Computed values

orthorhombic Pt5Ga3 in Cmmm was studied in PBE, where its volume equals 15.3 Å³ per atom. Experimentally, it has a volume of 14.74 Å³/atom (diffraction).
Within PBE+D3, AgAs3 in Pm-3m is found to have a volume of 18.9 Å³ per atom.
monoclinic ZrSnCl8 in P2 was studied in LDA, where its volume equals 24.4 Å³ per atom.
chalcopyrite CuAlS2 in I-42d was studied in PBE, where its volume equals 18.8 Å³ per atom. As measured, it has a volume of 18.57 Å³/atom (diffraction).
orthorhombic SrSnZr2O6 in Pmm2 was studied in PBE, where its volume equals 14.8 Å³ per atom.
Within PET-OMat-S (machine-learned potential), tetragonal TiNbCo4Al2 in P-4m2 (biaxially strained by +0.5% in the (001) plane) is found to have a volume of 13.0 Å³ per atom.
Within PBE+D3(BJ), AuInF4 in Cmmm is found to have a volume of 17.4 Å³ per atom.
Within PET-MAD-S 1.6 (machine-learned potential), zinc-blende AlAs in F-43m is found to have a volume of 22.9 Å³ per atom. Measurements on AlAs (F-43m) find a volume of 22.67 Å³/atom (diffraction).
tetragonal ZrOS (-1% uniaxial deformation along [110]) was studied in PET-OMAD-S (machine-learned potential), where its volume equals 13.3 Å³ per atom. As measured, unstrained ZrOS (P213) has a volume of 15.40 Å³/atom (diffraction).
monoclinic SnO2 in C2 (biaxially strained by -2% in the (001) plane) was studied in rigid-ion Morse (force field), where its volume equals 31.5 Å³ per atom. In the lab, unstrained SnO2 (P42/mnm) shows a volume of 11.92 Å³/atom (diffraction).
Within PBEsol, trigonal InBP2 in P3m1 is found to have a volume of 17.7 Å³ per atom.
δ-TaN in Fm-3m was studied in LAK, where its volume equals 10.9 Å³ per atom. In the lab, TaN (P6/mmm) shows a volume of 11.28 Å³/atom (diffraction).